First-principles data

## α-LiFeO2-type lithium indium oxide
GGA-PBE results
a-axis lattice constant: 4.375 Å
lattice constant c: 9.521 Å
ρ_calc: 5.605 g/cm³
average distance from each atom to its closest neighbor: 2.194 Å
shortest Li–neighbor distance in the first coordination shell: 2.194 Å
maximum first-shell Li–neighbour separation r_max: 2.194 Å
experimental value: a = 4.3, c = 9.32 Å (tetragonal α-LiFeO2 structure)

## CdHgSTe (P3m1)
SevenNet-0+D3(BJ) (machine-learned potential) results
elastic stiffness coefficient c44: 4.30 GPa
Voigt-Reuss-Hill Poisson ratio ν_VRH: 0.444
polycrystalline longitudinal sound velocity: 2.779 km/s
speed of sound (shear waves, polycrystal): 0.881 km/s
Debye temperature ΘD from the average sound velocity: 95.84 K

## zinc-blende InSb (F-43m)
GGA-PBE results
remark: without LO-TO splitting
highest Γ-point phonon frequency: 162 1/cm
experimental value: highest zone-centre phonon = 179.5 cm⁻¹ (300 K, THz-TDS and far-FTIR reflectivity)

## Hg5S2Se2Te (I-4m2)
Stillinger-Weber (force field) results
K0: 54 GPa

## wurtzite CdTe (P63mc), -0.8% biaxial strain in the (0001) plane
WC results
remark: without LO-TO splitting
highest Γ-point phonon frequency: 158 1/cm
experimental value: unstrained CdTe (F-43m): highest zone-centre phonon = 141 cm⁻¹ (Raman scattering)

## TaMoS4 (P-6m2)
DFT-LDA results
enthalpy of formation: -1.33 eV/atom

## YSc₃Al₂N₆ (Cm, #8), -1% uniaxial strain along [001]
PET-MAD-S 1.6 (machine-learned potential) results
V/N: 11.3 Å³ per atom

## Al4N3F3 (C2), +2% biaxial strain in the (001) plane
GGA-PBE results
directionally averaged hole effective mass (harmonic mean): 2.196 m_e
mean in-plane stress σ∥ (positive = tensile): 5.516 GPa